Simulation summary

Sr3Ga2O5(OH)2·2H2O in C2, non-spin-polarized / r²SCAN+rVV10 / cell volume per atom 10.6 A^3/atom
ordered Mg0.5Cd0.5Se in R3m / r²SCAN+rVV10 / E_f -1.08 eV/atom
Ir2Lu in R-3m / PBE / D_calc 17.56 g cm⁻³ / signed distance to the hull of all other phases (positive above) 12 meV/atom / atomization energy per atom 7.08 eV/atom / DOS(E_F) 0.47 per eV per atom
Mg2BaAs2 in I4/mmm / HSE06 / computed minimum direct band gap 1.71 eV / D_calc 4.32 g cm⁻³
Pt2ErSi in Pnma / PBE / D_calc 13.94 g cm⁻³ / signed distance to the hull of all other phases (positive above) -52 meV/atom / DOS(E_F) 0.38 per eV per atom
CaLu2Te4 in C2/m / r²SCAN+rVV10 / E_f -1.66 eV/atom
TlBO3 in C2/c / r²SCANh / computed minimum direct band gap 2.47 eV / computed energy gap including spin-orbit interaction 2.42 eV / D_calc 8.12 g cm⁻³ / signed distance to the hull of all other phases (positive above) 77 meV/atom
Ca4MnO5 in C2/m, double counting: following, kelvin: 600 / PBEsol+DMFT at 600 K / magnetic-ion contribution to the states at the poorer edge of the DMFT gap (0 if there is no gap or a wide band sets it) 6 % / average long-lived magnetic moment of the Mn atoms from DMFT 4.9 μ_B
LiSbO3 in R-3 / PBE / cell volume per atom 11.9 A^3/atom; vs observed: LiSbO3 (Pnna): volume 10.78 Å³/atom (diffraction)
Tl4SiS4 in Cc / HSEsol / computed band-gap energy 2.41 eV; vs observed: Tl4SiS4 (phase not stated): band gap 2.2 eV
Li4Co3O7 in P1 / r²SCAN+U / net magnetic moment μ 0.00 μB per atom
AuKTe in Pmma / rev-vdW-DF2 / computed minimum direct band gap 1.37 eV
TaSr3NaO6 in R-3c / r²SCANh / cell volume per atom 14.5 A^3/atom
K3Sc5O9 in P-3m1 / PBE / cell volume per atom 14.6 A^3/atom
CsCl-type AlRh / PBE / net magnetic moment μ 0.00 μB per atom
NiLuC2 in Amm2 / r2SCAN / net magnetic moment μ 0.00 μB per atom
ordered RbAlSe1.5S0.5 in P-1 / HSE06 / computed band-gap energy 3.82 eV
CrNiAc2O6 in C2/m, transition: Curie / r²SCAN+U fit to orders, Monte Carlo / Curie temperature from energy mapping 121 K
CoFe2O4 in Imma / r²SCAN+U / cell volume per atom 10.6 A^3/atom
Au3Pt9Fe4 in Pm-3m / r2SCAN / noncollinear stabilization energy relative to the most stable collinear configuration 0.0 meV per magnetic atom / stabilisation energy of non-collinear magnetic order at fixed crystal structure 0.0 meV per magnetic atom / stabilisation energy of non-coplanar magnetic order with respect to the lowest-energy planar or collinear order 0.0 meV per magnetic atom / energy lowering from the trial's own spin structure to the most stable one found, whether collinear or non-collinear 0.0 meV per magnetic atom / net moment per magnetic atom from an unconstrained noncollinear calculation 0.00 μ_B / magnetisation with non-collinear order allowed 0.00 T
Mn3CoRbO8 in R3m / r²SCAN+rVV10 / E_f -1.97 eV/atom
FeP4 in C2221 / r2SCAN / cell volume per atom 14.1 A^3/atom; vs observed: volume 14.13 Å³/atom (diffraction)
SiH3Cl in Cmc2_1 / r²SCAN+D4 / D_calc 1.38 g cm⁻³ / signed distance to the hull of all other phases (positive above) -4 meV/atom
Ni2LiP2 in I4/mmm / r2SCAN / D_calc 4.85 g cm⁻³ / signed distance to the hull of all other phases (positive above) -10 meV/atom / atomization energy per atom 4.18 eV/atom / DOS(E_F) 0.48 per eV per atom
BeSi3O7 in R3m / the learned potential PET-MAD, at its own relaxed structure and not DFT's / MLIP-relaxed volume 9.02 A^3/atom / energy relative to competing phases (MLIP) 415 meV/atom
Zr6B2S7 in P-31m / PBE / D_calc 3.97 g cm⁻³ / signed distance to the hull of all other phases (positive above) 235 meV/atom / atomization energy per atom 6.03 eV/atom / DOS(E_F) 0.20 per eV per atom
PbAuI7 in C2/c / PBE / computed minimum direct band gap 0.53 eV
Re3Se3SBr in P-1 / r²SCAN+rVV10 / computed band-gap energy 1.19 eV
MnCoMgF6 in P4_2nm, element: Mn / r²SCAN+U+V (U and V by linear response) / largest atomic magnetic moment from r²SCAN+U+V 4.26 μ_B
LaGa2Al2 in I4/mmm / r2SCAN / D_calc 5.44 g cm⁻³ / signed distance to the hull of all other phases (positive above) -17 meV/atom / atomization energy per atom 3.91 eV/atom / DOS(E_F) 0.45 per eV per atom
Ta3WMoC4 in R3m / r2SCAN / net magnetic moment μ 0.00 μB per atom
SiH2Br2 in Cmc2_1 / r²SCAN+D4 / D_calc 2.42 g cm⁻³ / signed distance to the hull of all other phases (positive above) 14 meV/atom